Mg at the Y position (MgY) in rock-salt YN (Fm-3m) (in the growth limit that most favours this defect) was studied in r2SCAN with HSE06 band edges, where its formation energy with the Fermi level at midgap equals 1.58 eV. In the lab, Ni2BiBP2O10 (P21/m) shows a volume of 10.81 Å³/atom (293 K, diffraction). Ni2BiBP2O10 (P2_1/m) was studied in r2SCAN+U, where its V/N equals 11 A^3/atom. Within r2SCAN, a (201) slab of Mo2EuTlO8 (P4/nnc) (terminated by O (out of Mo2O2), with Tl (out of TlEu), O, a half layer of Mo2O2, O, O, Eu (out of TlEu), O, O, O, Mo2O (out of Mo2O2) and O beneath, from the bulk band edges) is found to have an electron affinity (EA) of 7.0 eV. Within RPA+ on r2SCAN's orbitals, migration of the O interstitial in hexagonal BN (q = 0) (remark: this method missed its lab check) is found to have a migration energy within the (0 0 1) plane of 0.76 eV. Within HSE06, a (20-1) slab of LSO (Lu2SiO5) (O-terminated, with O beneath, from the bulk band edges) is found to have an electron affinity (EA) of 1.4 eV. Within r2SCAN, a random alloy of CaAl2Ga2O7 (C2/c) is found to have an avg. NN spacing (Al–O) of 1.77 Å and an avg. NN spacing (Ga–O) of 1.84 Å. An Y antisite on the Sc site (YSc) in Sc5YN6 (C2/m) (Wyckoff site 4g, x = 0, y = 0.33, z = 0, growth conditions minimizing the defect's E_form) was studied in r2SCAN with HSE06 band edges, where its formation energy with the Fermi level at midgap equals 0.31 eV. The (010) surface of HoCoGe2 (Cmcm) (ending in Ge over Ho) was studied in r2SCAN, where its work function Φ equals 4.8 eV. Te at infinite dilution in Zr3Se (Pnma) was studied in r2SCAN (remark: it replaces Se), where its ΔH_sol at saturation equals 0.27 eV and its volume difference relative to the pure host equals 9.0 Å³ per solute atom. The Sr–Sr complex (SrHf–SrHf) in ordered Hf0.5Zr0.5O2 (Pc) (alloy in an ordered configuration) was studied in r2SCAN (remark: Sr_Hf–Sr_Hf(-4) can rearrange into a lower defect), where its metastable transition level ε(−4/−3) measured from the VBM equals 0.88 eV. The (001) surface of LaNi4Si (Cmmm) (ending in Ni2Si over LaNi2) was studied in r2SCAN, where its work function Φ equals 5.0 eV. P at the Si position (PSi) in HgCu2SiTe2S2 (C2) (in the growth limit that most favours this defect) was studied in r2SCAN with HSE06 band edges (remark: further charges may be stable), where its formation energy with the Fermi level at midgap equals 1.56 eV. Ge on N's site in Ca4GeN4 (P21/c) (site 4e at 0.4 0.52 0.61) was studied in DD-RSH-CAM (remark: further charges may be stable), where its transition level ε(−1/0) measured from the VBM equals 2.16 eV and its transition level ε(−1/0) measured down from the CBM equals 0.74 eV. As measured, Cd0.25Zn0.75Se (alloy, F-43m) has a band gap of 2.46 eV (film, 15 K, photoluminescence). The random-alloy phase of Cd0.25Zn0.75Se (P6_3mc) was studied in HSE06, where its computed E_g equals 2.2 eV. Within DD-RSH-CAM, a H interstitial defect (H(i)) in Mo3MgS4 (P-1) is found to have a transition level ε(−1/+1) measured from the VBM of 1.55 eV and a transition level ε(−1/+1) measured down from the CBM of 0.32 eV. Within r2SCAN+rVV10, the (100) surface of MnSn4Te5 (I4) (ending in SnTe over MnTe, from the bulk band edges) is found to have an electron affinity (EA) of 4.0 eV. Within r2SCAN with HSE06 band edges, a P vacancy (VP) in chalcopyrite In0.5Ga0.5P is found to have a transition level ε(0/+1) measured from the VBM of 1.31 eV, a transition level ε(0/+1) measured down from the CBM of 0.66 eV, a transition level ε(−1/0) measured from the VBM of 1.34 eV, a transition level ε(−1/0) measured down from the CBM of 0.62 eV, a transition level ε(−2/−1) measured from the VBM of 1.75 eV and a transition level ε(−2/−1) measured down from the CBM of 0.22 eV. A (100) slab of CoNa5O2S (P4/mmm) (Na2S-terminated, with Na3CoO2 beneath, from the bulk band edges) was studied in r2SCAN, where its valence band maximum below the vacuum level equals 2.5 eV. A (101) slab of chalcopyrite SnBeAs2 (As-terminated, with Sn beneath) was studied in r2SCAN, where its work function Φ equals 4.7 eV. A (110) slab of MoThB4 (Cmmm) (terminated by 2 B, with Th beneath) was studied in r2SCAN, where its surface energy γ equals 2.3 J/m². A (100) slab of As2TeSe2 (C2/m) (Te-terminated, with As beneath) was studied in r2SCAN+rVV10, where its surface energy γ equals 0.2 J/m². Within DD-RSH-CAM, a S vacancy (VS) in MgBi2S4 (C2/m) (site multiplicity 4, Wyckoff letter i, coordinates 0.17, 0, 0.68) (remark: further charges may be stable) is found to have a transition level ε(0/+2) measured from the VBM of 1.45 eV and a transition level ε(0/+2) measured down from the CBM of 1.00 eV. A Zn antisite on the S site (ZnS) in ordered Mg0.5Zn0.5S (Pmc2_1) (position 2a, x/a = 0, y/b = 0.17, z/c = 0.39) was studied in r2SCAN with HSE06 band edges (remark: further charges may be stable), where its photoluminescence linewidth at 300 K for recombination of a valence-band hole with the defect in charge state +1 equals 0.45 eV. A Se vacancy (VSe) in SnCdAg2Se3S (Cm) (2a site (0.63, 0, 0.23), most favorable growth conditions for the defect) was studied in r2SCAN+rVV10 with HSE06 band edges (remark: further charges may be stable), where its formation energy with the Fermi level at midgap equals 1.69 eV. Within r2SCAN+rVV10 with HSE06 band edges, Br at the Se position (BrSe) in cristobalite-like GeSe2 (I-42d) (in the growth limit that most favours this defect) (remark: further charges may be stable) is found to have a charge-state +1 formation energy (E_F at the VB maximum) of 0.04 eV, a charge-state 0 formation energy (E_F at the VB maximum) of 1.39 eV and a charge-state -1 formation energy (E_F at the VB maximum) of 2.71 eV. The (10-10) surface of Tl3V5O14 (P31m) (ending in O over Tl) was studied in r2SCAN, where its surface energy γ equals 0.4 J/m². Migration of the Pb interstitial in molybdomenite (PbSeO3) (ion charge: 2, path: the easiest) was studied in HSE06 on a learned potential's paths, where its E_m equals 0.76 eV. Within r2SCAN with HSE06 band edges, Mg on Si's site in Si2ON2 (Cmc21) (in the growth that favours it most) is found to have a charge-state +4 formation energy (E_F at the VB maximum) of 5.14 eV, a charge-state +2 formation energy (E_F at the VB maximum) of 5.70 eV, a charge-state 0 formation energy (E_F at the VB maximum) of 6.41 eV, a charge-state -1 formation energy (E_F at the VB maximum) of 7.24 eV and a charge-state -2 formation energy (E_F at the VB maximum) of 9.76 eV. Within r2SCAN with HSE06 band edges, Sn at the Bi position (SnBi) in Bi2GeO5 (Cmc2_1) is found to have a photoluminescence linewidth at 300 K for recombination of a valence-band hole with the defect in charge state -1 of 0.62 eV. A (14-50) slab of YLa3O6 (R-3) (O-terminated, with LaO beneath) was studied in r2SCAN, where its position of filled surface states above the valence band edge equals 0.70 eV, its lowest empty surface level below the bottom of the conduction band equals 0.90 eV and its direction-averaged surface stress (tensile positive) equals 0.3 N/m. Within r2SCAN, a (111) slab of AlCo2B2 (Cmmm) (B-terminated, with Co beneath) is found to have a surface energy γ of 1.6 J/m². Within r2SCAN+rVV10, a (0001) slab of Bi6GeTe10 (R-3m) (Te-terminated, with Bi, Te, Bi, Te, Te, Bi, Te and Ge beneath) is found to have an outward shift δz of outer Te atoms with respect to mid-slab of 0.01 Å.